When Tl₂GeO₃ (Cmc2₁) is calculated with hybrid DFT (HSE06), the computed energy gap is 3.28 eV.

When Hg5Te4Se (R3m) is calculated with r2SCAN+rVV10, the computed energy gap is 0.00 eV.

When Li2Co(CO3)2·4H2O (C2/c) is calculated with hybrid DFT (HSE06), the computed energy gap is 5.14 eV.

When NaBr7 (P-1) is calculated with hybrid DFT (HSE06), the computed energy gap is 2.45 eV.

When RbTbO₂ (R3̄m) is calculated with hybrid DFT (HSE06) (remark: 4f levels left out), the computed energy gap is 5.04 eV.

We ran DFT (r2SCAN) on Zr3Co2Ru (P4/mmm) and found that its computed energy gap is 0.00 eV.

When FrAtCl₂ (R3̄m) is calculated with r2SCAN+rVV10, the computed energy gap is 2.29 eV.

We ran r2SCAN+U on NaTl2CuF8 (P-1) and found that its computed energy gap is 0.00 eV.

We ran r2SCAN+rVV10 on C₁₆H₁₀HgN₄S₄ (C2) and found that its computed energy gap is 2.69 eV.

When Zr2TiNi4Sb4 (I-42m) is calculated with hybrid DFT (HSE06), the computed energy gap is 0.70 eV.

When BaEuAsI (R3m) is calculated with hybrid DFT (HSE06), the computed energy gap is 1.22 eV.

When Sr₂ZnPtO₆ (P2₁/c) is calculated with hybrid DFT (HSE06), the computed energy gap is 0.52 eV.

We ran hybrid DFT (HSE06) on Nd₂CoPtO₆ (P2₁/c) (remark: 4f levels left out) and found that its computed energy gap is 3.30 eV.

When BaPt₃Au₂ (P6/mmm) is calculated with hybrid DFT (HSE06), the computed energy gap is 0.00 eV.

We ran hybrid DFT (HSE06) on CsCu₂Br₃ (Cmcm) and found that its computed energy gap is 3.09 eV. In the lab, it shows an optical gap of 3.89 eV (powder, photoluminescence excitation peak at room temperature).

We ran hybrid DFT (HSE06) on Li6V2O7 (P-1) and found that its computed energy gap is 2.99 eV.

We ran hybrid DFT (HSE06) on Cu₂MgSiSe₃S (Cm) and found that its computed energy gap is 2.22 eV.

When Na3NiSn3O8 (R-3m) is calculated with hybrid DFT (HSE06), the computed energy gap is 0.00 eV.

We ran hybrid DFT (HSE06) on HfTe₃O₈ (Ia3̄) and found that its computed energy gap is 5.23 eV.

We ran hybrid DFT (HSE06) on BaRu₂P₂ (I4/mmm) and found that its computed energy gap is 0.00 eV.

When Li₃VSe₄ (P4̄3m) is calculated with hybrid DFT (HSE06), the computed energy gap is 2.45 eV.

We ran DFT (r2SCAN) on Na₂Nb₄O₁₁ (R3̄c) and found that its computed energy gap is 3.17 eV. In the lab, Na2Nb4O11 (C2/c) shows a band gap of 3.6 eV (powder).

We ran hybrid DFT (HSE06) on BaZrSi₂O₇ (P2₁/c) and found that its computed energy gap is 6.66 eV.

When AcPuSe₂ (R3̄m) is calculated with hybrid DFT (HSE06), the computed energy gap is 0.00 eV.

When C₂H₁₂MoN₆O₄ (P2₁/m) is calculated with r2SCAN+rVV10, the computed energy gap is 4.64 eV.

We ran DFT (r2SCAN) on TlAg₆F₁₂ (R3̄) and found that its computed energy gap is 0.11 eV.

We ran hybrid DFT (HSE06) on NaBa₄B₃N₆ (Im3̄m) and found that its computed energy gap is 3.21 eV.

We ran hybrid DFT (HSE06) on KPuO₄ (C2/c) and found that its computed energy gap is 3.23 eV.

When Rb₂RuCl₂F₄ (C2/m) is calculated with hybrid DFT (HSE06), the computed energy gap is 2.16 eV.

We ran DFT (r2SCAN) on La21Mn8In7C12 (Fm-3m) and found that its computed energy gap is 0.00 eV.

We ran GW (G₀W₀@r2SCAN) on Ag₃Sn₂Si₃P₆ (I4̄3m) and found that its computed energy gap is 0.55 eV.

When HfNbO4 (P21/c) is calculated with hybrid DFT (HSE06), the computed energy gap is 1.24 eV.